Calculated properties

According to PET-OMat-S (machine-learned potential), TiSiC2 [P6_3mc] has a volume of 11.9 Å³ per atom.
According to MACE-MPA-0 (machine-learned potential), YInN2 [C2/m] has a volume of 14.0 Å³ per atom.
At the PBEsol level, O3-NaCrO2 (remark: not the ground state) shows a volume of 10.2 Å³ per atom.
At the LDA level, HgMg2S2Se [P3m1] shows a volume of 24.3 Å³ per atom.
According to EAM (force field), PtCu2Al [R-3m] has a volume of 12.9 Å³ per atom.
At the PBEsol level, In2PAs [P-4m2] ([001] axis strained uniaxially by +1%) shows a volume of 26.8 Å³ per atom.
According to PBEsol, Cs2AgSbCl6 [P4/mmm] (P4/mmm order with 67% unlike pairs) has a volume of 29.7 Å³ per atom. In the lab, Cs2AgSbCl6 (Fm-3m) shows a volume of 30.32 Å³/atom (213 K, diffraction).
At the PBEsol level, Ti6AlSiC4 [P-6m2] shows a volume of 12.1 Å³ per atom.
According to PBEsol, Sn2ScTaO6 [Fm-3m] (5 GPa) has a volume of 12.8 Å³ per atom.
At the r2SCAN level, SrCd [Pm-3m] shows a volume of 33.1 Å³ per atom. In experiments on SrCd (Pm-3m), the volume is 32.07 Å³/atom (diffraction).
At the vdW-DF-C09 level, Ga2TeSe [R3m] shows a volume of 27.6 Å³ per atom.
At the PBEsol level, PbSiC2 [P6_3mc] shows a volume of 14.0 Å³ per atom.